Calculated properties

formula & symmetry & system & lab value & method & remark & result \\
\hline
CuAu-ordered AsGa$_{2}$Sb & - & - & - & r2SCAN+rVV10 & - & volume 25.4 Å³ per atom \\
Ho$_{6}$NpO$_{12}$ & R$\bar{3}$, No. 148 & - & - & DFT (r2SCAN) & 4f moments left out; the magnetic order is undecided & net magnetic moment 0.05 μB per atom \\
calcium metagermanate wollastonite & - & - & volume = 14.31 Å³/atom (diffraction) & r2SCANh & - & volume 14.4 Å³ per atom \\
MgO$_{9}$Zr$_{4}$ & C2/m, No. 12 & - & - & DFT (r2SCAN) & - & net magnetic moment 0.00 μB per atom \\
Ni$_{2}$SbY$_{5}$ & I4/mcm, No. 140 & - & - & DFT (PBEsol) & - & volume 23.5 Å³ per atom \\
Ag$_{2}$CdS$_{2}$Se$_{2}$Si & C2, No. 5 & - & - & hybrid DFT (HSE06) & - & calculated least direct gap 1.87 eV \\
Mg2GaCr3S8 & R-3m & - & - & DFT (r2SCAN) & - & largest atomic moment 2.78 μB; magnetisation 0.00 T; lead of parallel spins over the best other order -9 meV per magnetic atom \\
zinc-blende calcium monotelluride & - & - & - & r2SCAN+rVV10 & - & hydrostatic piezoelectric coefficient 0.0 pC/N; largest piezoelectric shear coefficient 37.3 pC/N; largest coupling of a shear thickness vibration 14.1 % \\
Cu$_{2}$MgO$_{3}$ & Cmmm, No. 65 & - & - & r2SCAN+U & - & net magnetic moment 0.00 μB per atom \\
gallium(III) arsenate & P2$_{1}$/c, No. 14 & - & - & DFT (r2SCAN) & - & electronic permittivity by r2SCAN 4.21 \\
Ca$_{2}$Cu$_{3}$Si$_{5}$ & Ibam, No. 72 & - & - & DFT (r2SCAN) & - & highest zone-centre line's slope with pressure 6.49 cm⁻¹ per GPa; highest zone-centre line's Grüneisen parameter 1.46; highest Raman-active line's slope with pressure 6.55 cm⁻¹ per GPa; least Grüneisen parameter of a zone-centre line above 50 cm⁻¹ 1.03; bulk modulus under hydrostatic pressure 92 GPa; highest vibration at Γ, without the longitudinal shift 408 cm⁻¹ \\
InO$_{5}$V$_{2}$ & Cmcm, No. 63 & (010) facet & - & DFT (r2SCAN) & - & work function 4.66 eV \\